Simulation summary

| crystal | space group | case | theory | remark | volume [Å³/atom] | measured |
|---|---|---|---|---|---|---|
| Co3Si | P63/mmc | -1.5% uniaxial strain along [1-100] | HSE06 | - | 9.9 | - |
| AgCu₄NiSn₂ intermetallic | #25 | - | PBEsol | - | 14.3 | - |
| dilithium peroxide (LiO) | #194 | initial structure: wurtzite | PBEsol | - | 9.4 | - |
| Hf₂V₃Cu intermetallic | #166 | - | PBEsol | - | 15.5 | - |
| cesium metaniobate (CsNbO₃) | #160 | - | MN15 | - | 14.8 | CsNbO3 (P21/c): volume = 18.67 Å³/atom (diffraction) |
| Nb2C | Pnnm | - | PBEsol | - | 13.7 | - |
| NiAl₄ intermetallic | #87 | - | HSE06 | - | 14.5 | - |
| K₂SiAsP | #46 | -1.6% uniaxial strain parallel to [001] | r2SCAN | - | 28.2 | - |
| bismuth(III) bromide (BiBr₃) | #14 | +0.5% uniaxial strain parallel to [010] | rev-vdW-DF2 | - | 35.6 | unstrained BiBr3 (C2/m): volume = 36.37 Å³/atom (diffraction) |
| strontium iridium phosphide SrIr₄P₃ | #123 | - | PBEsol | - | 16.6 | - |
| tetragonal Ni₂BaAs₂ | - | - | r2SCAN | - | 20.1 | - |
| Ti₅Nb₄Al intermetallic | #123 | - | HSE12 | doubtful: it relaxed to a cell whose proportions differ from the given one's by over 8% | 17.3 | - |
| Mg₆GeO₈ | #225 | biaxially strained by -1.6% in the (001) plane | MACE-MPA-0 (machine-learned potential) | - | 10.0 | - |
| GdZrSb | I4/mmm | at 4 GPa | PET-OMat-S (machine-learned potential) | - | 24.8 | - |
| CdPb₆STe₆ | #160 | biaxially strained by -1% in the (0001) plane | GFN1-xTB (tight binding) | - | 28.8 | - |
| CdBe4S2Se3 | Imm2 | - | r2SCAN+rVV10 | - | 17.8 | - |
| cobalt iron silicide CoFe₂Si | #225 | - | PBEsol | - | 10.5 | - |
| CoNiAl | P3m1 | - | EAM (force field) | - | 12.6 | - |
| Zr2PdNi3In2 | P-4m2 | - | BLYP | - | 17.3 | - |
| Ta₆WMo intermetallic | #65 | - | EAM (force field) | - | 17.3 | - |
| rubidium gold fluoride RbAuF₆ | #148 | biaxially strained by +0.5% in the (0001) plane | vdW-DF-C09 | - | 15.5 | - |
| Zn₅Al₂ intermetallic | #139 | at a pressure of 2.5 GPa | LDA | - | 14.3 | - |
| calcium platinum oxide CaPtO₃ | #194 | - | r2SCAN | - | 13.2 | CaPtO3 (Cmcm): volume = 11.40 Å³/atom (diffraction) |
| HgPbSeTe | R3m | - | r2SCAN | - | 37.3 | - |
| lanthanum copper oxide La₂Cu₂O₅ | #55 | - | PBEsol | - | 12.0 | volume = 12.44 Å³/atom (10 K, diffraction) |
| bismuth indate (BiInO₃) | #10 | - | PBEsol | - | 18.7 | BiInO3 (Pna21): volume = 13.99 Å³/atom (diffraction) |
| nickel chromium tin oxide NiCr₂SnO₆ | #146 | - | PBEsol | - | 10.2 | - |
| SnSeS | P-3m1 | - | r2SCAN+D3(BJ) | - | 24.6 | - |
| Pt₂Zr₂Te₃Se₅ | #6 | - | BEEF-vdW | - | 28.1 | - |
| CsPbBr3 | P4/mbm | - | r2SCAN | - | 40.8 | CsPbBr3 (Pnma): volume = 39.83 Å³/atom (diffraction) |
| Zr₃HfSe₆Te₂ | #156 | at a pressure of 4.5 GPa | rev-vdW-DF2 | - | 23.6 | - |
| c-titanium disulphide | - | -0.8% uniaxial strain parallel to [001] | WC | - | 18.5 | unstrained TiS2 (C2/m): volume = 39.12 Å³/atom (diffraction) |